Simulation summary

Crystal; Space group; Case; Functional; Remark; WF [eV]; measured
ordered Sc0.8In0.2N; C2/m; (100)-oriented surface, film thickness 9.2 Å; DFT (r2SCAN); -; 3.47; -
ordered W0.5Mo0.5; -; thin film exposing the (010) face, parent-cubic {110} orientation, thickness of about 9 Å, with replacement of the outermost molybdenum by niobium; DFT (LDA); -; 4.91; -
TiAl4; -; thin film exposing the (001) face, parent-cubic {310} orientation, thickness of about 10 Å, with replacement of the outermost aluminum by platinum; SCAN; -; 4.89; -
tetragonal lanthanum dicarbide; -; (001)-oriented surface, film thickness 16.3 Å; PBE+D3(BJ); -; 4.07; -
TiMoC; P3m1; (11-20) surface, 7.5 Å film; DFT (PBEsol); -; 3.60; -
MoPAs; Cmc21; (010) surface, 5.8 Å film; DFT (PBEsol); -; 4.85; -
PtPdGeSi; Pmc21; (010) surface, 12.2 Å film; revPBE; -; 4.02; -
CuSc; Cmcm; (010) surface, 9.9 Å film; DFT (PBEsol); -; 3.55; -
Ru2GaP; P21; (100) surface, 14.1 Å film; DFT (PBEsol); -; 4.68; -
YNi2Ge2; I4/mmm; (100) surface, 6.1 Å film; DFT (PBE); -; 4.21; -
hcp rhenium; -; (10-11)-oriented surface, film thickness 10.5 Å; DFT (PBEsol); -; 5.07; "work function 5.36 eV ((10-11) face, clean, annealed below 800 K, second of two surface structures; flat facet may raise measured value, probe-hole field emission)"
AlB2-type lutetium diboride; P6/mmm; (11-20)-oriented surface, film thickness 9.6 Å; DFT (PBEsol); -; 3.46; -
ordered Ga0.4Al0.6Sb; Imm2; (100)-oriented surface, film thickness 6.5 Å; DFT (PBEsol); doubtful; 4.79; -
HfZrNbN3; Imm2; (010)-oriented surface, film thickness 9.0 Å; DFT (PBE); -; 2.46; -
hcp technetium; -; (10-10)-oriented surface, film thickness 11.8 Å; rev-vdW-DF2; -; 4.77; Tc (P63/mmc): work function 4.58 eV (polycrystal)
CoNiSi4; Pmmn; (100)-oriented surface, film thickness 3.8 Å; DFT (LDA); -; 4.88; -
C40 NbSi2; P6422; (0001) surface, 13.1 Å film; DFT (PBEsol); -; 4.09; NbSi2 (P6222): work function 4.18 eV (298 K)
galena (PbS); Fm-3m; (110) surface, 10.4 Å film; DFT (PBE); -; 4.21; PbS (Fm-3m): work function 4.8 eV
YGa2; -; thin film exposing the (11-20) face, roughly 8 Å in thickness, outermost Ga sites occupied by Si; DFT (PBE); -; 4.11; -
vanadium dioxide(R); -; (001)-oriented surface, film thickness 4.2 Å; DFT (LDA); -; 5.00; VO2 (P21/c): work function 4.81 eV
Si2CGe; P-4m2; (100)-oriented surface, film thickness 15.6 Å; optB88-vdW; doubtful; 4.47; -
VMoGe4; P2_1/m; (010)-oriented surface, film thickness 6.9 Å; DFT (r2SCAN); -; 4.59; -
TiVO4; P-421m; (100) surface, 4.6 Å film; WC; -; 5.08; -
Co (cobalt); -; thin film exposing the (001) face, thickness ≈ 10 Å; DFT (r2SCAN); -; 4.42; -
LaPd2Sb2; P4/nmm; (100)-oriented surface, film thickness 7.0 Å; DFT (PBEsol); -; 4.15; -
TlSe (thallium monoselenide); P6_3/mmc; (10-10)-oriented surface, film thickness 9.0 Å; PBE+D3(BJ); -; 4.78; -
BiSbTe3; -; Pb_Sb defect in a sheet, with 14.3% lead and +3% equibiaxial strain in the sheet plane; DFT (PBEsol); doubtful; 5.21; -
O1-cobalt dioxide; -; freestanding sheet, thickness 1 layer; rev-vdW-DF2; -; 7.95; -
Hf2PtCu; -; thin film exposing the (110) face, roughly 9 Å in thickness, outermost Cu sites occupied by Zn; DFT (PBEsol); -; 3.96; -
RuNi2Si6; Immm; (001)-oriented surface, film thickness 17.5 Å; DFT (PBE); -; 4.94; -
FeB-type TiSi; Pnma; (010) surface, 5.5 Å film; DFT (LDA); -; 4.10; -
B2 nickel monoaluminide; -; (110)-oriented surface, film thickness 8.2 Å; DFT (PBE); -; 4.77; work function 4.8 eV (single crystal, (110) face)